DFT results

Task: estimate the DFT (r2SCAN) result for EuGe3 in P63/mmc (remark: without LO-TO splitting).
Answer: top optical phonon 211 cm⁻¹

Task: estimate the DFT (r2SCAN) result for NpPS4 in I41/acd (remark: without LO-TO splitting).
Answer: top optical phonon 591 cm⁻¹

Task: estimate the r2SCAN+rVV10 result for chalcopyrite AgInSe2 (remark: without LO-TO splitting).
Answer: top optical phonon 212 cm⁻¹
Experimentally, it has a highest zone-centre phonon of 219 cm⁻¹ (single crystal, polarised far-infrared reflectivity at room temperature).

Q: What does r2SCAN+U give for triclinic NiGa(BO3)2 in P-1, no. 2 (remark: without LO-TO splitting)?
A: The top optical phonon is 1287 cm⁻¹.